Computed values

Task: estimate the PBE result for an ultrathin sheet of ScInS3 (remark: without LO-TO splitting).
Answer: highest-frequency Γ mode without LO–TO splitting 382 cm^-1

Task: estimate the optB88-vdW result for ordered WSe1.5Te0.5 [P3m1] ((0001)-plane biaxial strain: +1%, cell clamped out of plane).
Answer: hole eff. mass (directional harmonic avg.) 0.984 m₀, energy relative to the unstrained structure 2.754 meV/atom and direction-averaged in-plane stress σ_ip (positive for tension) 1.906 GPa

Q: What does rSCAN give for PtSb2 [I4/mmm]?
A: The DOS near E_F (about ±0.2 eV) is 0.399 states/eV per atom and the average Fermi velocity is 7.856 10⁵ m/s.

Q: What does PBEsol give for SiO2 [P1] ((001) in-plane biaxial strain of -1%)?
A: The maximum distance from Si to its first-shell neighbors is 1.651 Å and the ε_zz (z normal to the (001) plane) is 0.924 %.

Q: What does PBE give for SnSi2O6 [C2]?
A: The lattice constant a is 9.363 Å, the cell parameter along the b axis is 4.963 Å, the unit-cell parameter c is 5.766 Å, the density is 3.358 g/cc, the ⟨d_NN⟩ is 1.669 Å and the interaxial angle β in the conventional cell is 90.73 degrees.

Q: What does vdW-DF2 give for LiCu2F5 [Cmcm] ([001] axis strained uniaxially by +2.4%)?
A: The net magnetization is 0.00 μ_B/atom.

Q: What does PBE+U give for Mn9CdZn2O16 [C2]?
A: The formation energy is -1.97 eV per atom.

Task: estimate the LDA result for chalcopyrite AgGaSe2.
Answer: atomic volume 24.1 Å³ per atom
Measurements on it find a volume of 24.26 Å³/atom (diffraction).